[GGA-PBEsol] Ti6C3N2 (space group C2/m), (110) surface, 8.7 Å film: D(E) averaged from about 0.2 eV below to about 0.2 eV above EF = 0.537 states/eV per atom
[MACE-MPA-0 (machine-learned potential)] Na2Cu2ZrS4 (space group C2/m, no. 12), (010) slab, 5.5 Å film: surface energy σ = 0.7 J m-2
[PBEsol+D3] CuHg2BSe4 (space group I-4, no. 82), zinc-for-copper substitution (ZnCu), 1 in 5: calculated energy of the lowest unoccupied state relative to the highest occupied state = 0.000 eV
[r²SCAN+SOC] Cu3AsS4 (space group P-43m, no. 215), aluminum-for-arsenic substitution (AlAs), 1 in 4: D(E) averaged from about 0.4 eV below to about 0.4 eV above EF = 0.424 states/eV per atom
[GGA-PBEsol] VPt4Ni3 (space group I4/mmm, no. 139), neutral hydrogen at an interstitial site (H_i), 32-atom cell: D(E) averaged from about 0.4 eV below to about 0.4 eV above EF = 1.251 states/eV per atom, spin polarization P close to the Fermi level = -12.75 %, maximum spin magnetic moment on a single atom = 0.379 Bohr magnetons
[GGA-PBEsol] Ca2PbBr6, neutral Br vacancy (next to 1 Ca and 2 Pb) in a sheet, 27-atom cell (remark: doubtful): E_vac − E_CBM = 4.4 eV
[HSEsol] Zr4NbZn5 (space group P4/mmm, no. 123), (110) slab, 7.1 Å film (remark: doubtful: it includes the strain energy of another functional's geometry): surface energy σ = 2.0 J m-2
[PET-OMAD-S (machine-learned potential)] HfCu8In3 (space group Cm, no. 8), zinc-for-indium substitution (ZnIn) (next to 12 Cu, 3 Hf and 1 In), 1 in 9: substitution energy = 0.0 eV
[GGA-PBEsol] ordered Sc0.625In0.375N (space group P2/m, no. 10), neutral missing scandium atom (VSc) (site 2 of 4), 32-atom cell, from the pure elements: defect formation energy = 9.2 eV
[GGA-PBEsol] MgIn2Ga2 (space group P4/mbm, no. 127), mercury-for-indium substitution (HgIn), 1 in 12: substitution energy = 0.0 eV
[HLE17] CaWO4 (space group I4_1/a, no. 88), (101) slab, 9.5 Å film: valence band maximum below the vacuum level = 7.7 eV
[r²SCAN] Sb2Se3 (space group P21/m), (010) surface, 4.0 Å film: surface energy σ = 0.1 J m-2
[GGA-PBEsol] AgBSe2 (space group I-42d, no. 122), (110) slab, 8.0 Å film: E_vac − E_CBM = 3.8 eV
[GGA-PBEsol] IrNi5 (space group P-62m, no. 189): elastic stiffness constant C13 = 160.3 GPa, elastic stiffness constant C33 = 422.1 GPa, elastic stiffness constant C44 = 67.08 GPa, maximum spin magnetic moment on a single atom = 0.723 Bohr magnetons, Poisson's ratio from the Hill-averaged bulk and shear moduli = 0.333, polycrystalline longitudinal sound velocity = 5.533 km/s
[HSE] Mg5ZnO6 (space group P-4m2), (110) surface, 11.9 Å film: surface energy σ = 1.0 J m-2
[r²SCAN+SOC] BaAuGe (space group P-6m2), (11-20) surface, 8.9 Å film (remark: doubtful: it includes the strain energy of another functional's geometry): surface energy σ = 0.8 J m-2
[DFT-LDA] ordered GaP0.5As0.5 (space group R-3m, no. 166), (11-20) slab, 9.8 Å film: surface energy σ = 0.9 J m-2
[BEEF-vdW] Sb8Se3 (space group C2/m, no. 12), neutral missing antimony atom (VSb) (site 3 of 4), 44-atom cell, Se-rich (remark: doubtful: it includes the strain energy of another functional's geometry): defect formation energy = 0.0 eV
[PET-OMat-S+D3(BJ) (machine-learned potential)] ordered Ge3Sn0.5Si1.5C3 (space group Pm, no. 6): polycrystalline longitudinal sound velocity = 7.210 km/s, polycrystalline transverse sound velocity = 4.366 km/s, θD from elastic constants = 595.6 K
[HSE] SrAg2Zn (space group R3m), neutral Zn vacancy, 32-atom cell: D(E) averaged from about 0.4 eV below to about 0.4 eV above EF = 0.392 states/eV per atom
[GGA-PBEsol] WAl5 (space group P6_322, no. 182), rhodium-for-tungsten substitution (RhW), 1 in 8: D(E) averaged from about 0.4 eV below to about 0.4 eV above EF = 0.227 states/eV per atom
[DFT-LDA] A15 W3Si (space group Pm-3n), Zn substituting for Si, 1 in 8: D(E) averaged from about 0.4 eV below to about 0.4 eV above EF = 0.435 states/eV per atom
[TM] Ta6Ga5 (space group P6_3/mmc, no. 194), cadmium-for-gallium substitution (CdGa) (next to 8 Ta), 1 in 20 (remark: doubtful: it includes the strain energy of another functional's geometry): substitution energy = 1.9 eV
[GGA-PBEsol] K4PdAs2 (space group R-3m), (0001) surface, 9.2 Å film: surface energy σ = 0.2 J m-2
[r²SCAN+rVV10] Ta2RuSi2 (space group C2/m, no. 12), tungsten-for-tantalum substitution (WTa) (10-fold site), 1 in 12: D(E) averaged from about 0.4 eV below to about 0.4 eV above EF = 0.424 states/eV per atom
[HSE] LaVO4 (space group I41/a), (001) surface, 11.9 Å film: mean nearest-neighbour distance = 1.826 Å, vertical distance between the film's topmost and bottommost nuclei = 10.69 Å, shortest interatomic distance = 1.671 Å
[r²SCAN] Sr9In3O2 (space group P-3m1, no. 164), calcium-for-strontium substitution (CaSr) (12-fold site), 1 in 18: cell length a = 7.501 Å, lattice parameter c = 9.144 Å, mean dopant–neighbour distance over the 2 closest atoms = 2.395 Å, relative change in volume per atom = -0.941 %
[HSE] AlGa3P2Sb2 (space group Pm) (remark: doubtful: it includes the strain energy of another functional's geometry): energy relative to the composition-weighted average of Ga2PSb and Al2PSb in their Pmn21 forms = -13.04 meV atom⁻¹
[MS0] body-centered cubic Ta: cell volume per atom = 18 Å^3/atom; vs experiment: volume 18.06 Å³/atom (diffraction)
[MACE-MPA-0 (machine-learned potential)] ordered PtNiGe0.5Si0.5 (space group P4mm, no. 99), neutral nickel antisite on the silicon site (NiSi), 24-atom cell, from the pure elements: defect formation energy = 2.1 eV
[MS0] CaZrGeO5 (space group P-1), Lu substituting for Zr (site 2 of 2), 1 in 4: calculated largest energy gap near the Fermi level = 3.972 eV, calculated energy of the lowest unoccupied state relative to the highest occupied state = 0.381 eV
[rev-vdW-DF2] V6IrAu (space group Pm-3, no. 200): D(E) averaged from about 0.4 eV below to about 0.4 eV above EF = 1.084 states/eV per atom